Calculated properties

crystal, space group, case, theory, volume [Å³/atom], expt.
intermetallic Zr2InAl, P4/mmm, -, HISS, 20.5, -
beryllium magnesium selenide (BeMg3Se4), R3m, -, DFT (PBEsol), 23.7, -
niobium gallium carbide (Nb6Ga2C), P4/mmm, -, MACE-MPA-0 (machine-learned potential), 16.1, -
GaKGeSe2S2, C2, -, DFT (PBEsol), 27.3, -
copper indium gallium selenide (Cu2InGaSe4), I-4, -1% uniaxial strain along [110], DFT (r2SCAN), 23.1, -
wurtzite cadmium selenide, P6_3mc, -1% biaxial strain in the (10-10) plane, PBEsol+D3(BJ), 27.2, unstrained CdSe (P63mc): volume = 28.05 Å³/atom (diffraction)
intermetallic Pd2Au2Sn, I4/mmm, -, DFT (PBEsol), 16.7, -
intermetallic RhCd2, P4/mmm, -, r2SCAN+rVV10, 20.4, -